Within PW91, Ge1 Sb2 Se2 Te2 (R3m) is found to have a ΔEf of -0.04 eV atom⁻¹.
Within RPBE, Ag1 Na1 O1 (I4/mmm) (remark: doubtful: it includes the strain energy of another functional's geometry) is found to have a ΔEf of -0.75 eV atom⁻¹.
Ag2 Ge1 Mn1 Te4 (I-42m) was studied in PBEsol (remark: not the ground state), where its ΔEf equals 0.17 eV atom⁻¹.
Within LDA, Ge4 S5 Se2 Te1 (Cm) (remark: doubtful: it includes the strain energy of another functional's geometry) is found to have a ΔEf of -0.22 eV atom⁻¹.
Al1 As4 Ga1 Y2 (Cm) was studied in PBEsol, where its ΔEf equals -0.53 eV atom⁻¹.
SnPbSeTe (R3m) was studied in vdW-DF-cx (remark: doubtful: it includes the strain energy of another functional's geometry), where its ΔEf equals -0.40 eV atom⁻¹.
As2 Ga3 In1 Sb2 (R3m) was studied in LDA, where its ΔEf equals -0.19 eV atom⁻¹.
Within PBE, C2 Nb2 Ta1 W1 (P3m1) (ordered, space group P3m1, 30% unlike pairs) is found to have a ΔEf of -0.48 eV atom⁻¹.
Mo1 O5 W1 (I4mm) was studied in LAK (remark: doubtful: it includes the strain energy of another functional's geometry), where its ΔEf equals -2.06 eV atom⁻¹.
A15 Nb3Ge (Pm-3n) was studied in WC (remark: doubtful: it includes the strain energy of another functional's geometry), where its ΔEf equals -0.33 eV atom⁻¹.
Within PET-OMat-S (machine-learned potential), Mn2PI (P-6m2) (remark: not the ground state) is found to have a ΔEf of -0.07 eV atom⁻¹.
Al1 Co1 Eu1 (Pnma) was studied in PBE+U, where its ΔEf equals -0.09 eV atom⁻¹.
sulvanite Cu3NbS4 was studied in PBEsol, where its ΔEf equals -0.63 eV atom⁻¹.
Within revPBE, SrTiO3 (P63/mmc) is found to have a ΔEf of -3.10 eV atom⁻¹. Experiment gives SrTiO3 (perovskite, Pm-3m) a formation enthalpy of -1653 kJ/mol (galvanic cell measurements).
As1 Nb1 (Fm-3m) was studied in LDA, where its ΔEf equals -0.31 eV atom⁻¹.
As1 La2 O2 (I4/mmm) was studied in PBEsol, where its ΔEf equals -2.72 eV atom⁻¹.
Within MACE-MPA-0 (machine-learned potential), Ti3TaSi4 (Pmmm) is found to have a ΔEf of -0.46 eV atom⁻¹.
C2 Mo3 N2 Nb1 (Pm) was studied in PET-MAD-S 1.6 (machine-learned potential), where its ΔEf equals -0.40 eV atom⁻¹.
Within MACE-MPA-0+D3(BJ) (machine-learned potential), Na1 Nb1 Se3 (R3c) is found to have a ΔEf of -0.72 eV atom⁻¹.
Within LDA, Ge3 O8 Pb3 Zn2 (P4mm) (remark: doubtful: it includes the strain energy of another functional's geometry) is found to have a ΔEf of -1.23 eV atom⁻¹.
Within rev-vdW-DF2, CuBiNF (P3m1) is found to have a ΔEf of -0.28 eV atom⁻¹.
Within r²SCAN+rVV10, Be1 S2 Sn1 (Cm) (remark: doubtful: it includes the strain energy of another functional's geometry) is found to have a ΔEf of -0.66 eV atom⁻¹.
Within PBEsol, Al1 Cu1 O2 (P4mm) is found to have a ΔEf of -1.31 eV atom⁻¹.
Within PBEsol, Nb1 Si4 Ti2 V1 (Pmm2) is found to have a ΔEf of -0.48 eV atom⁻¹.
Within vdW-DF-C09, Cd2SSe (Cm) is found to have a ΔEf of -0.62 eV atom⁻¹.
Within PBEsol, Lu1 O3 Sc1 (P3m1) is found to have a ΔEf of -3.65 eV atom⁻¹.
K1 O6 Se1 Te1 (Imma) was studied in SevenNet-l3i5 (machine-learned potential), where its ΔEf equals -0.92 eV atom⁻¹.
Hf1 S4 Si1 (Cmmm) was studied in PBEsol, where its ΔEf equals -0.94 eV atom⁻¹.
KNaH2O2 (Pm) was studied in MACE-MPA-0 (machine-learned potential), where its ΔEf equals -1.42 eV atom⁻¹.
Nb1 O4 Y1 (P2/c) was studied in PBEsol, where its ΔEf equals -3.30 eV atom⁻¹.
Within PET-OMat-S (machine-learned potential), Ti2S2Te (I41md) is found to have a ΔEf of -0.91 eV atom⁻¹.
Al1 As2 In7 P6 (Pm) was studied in MACE-MPA-0+D3(BJ) (machine-learned potential), where its ΔEf equals -0.22 eV atom⁻¹.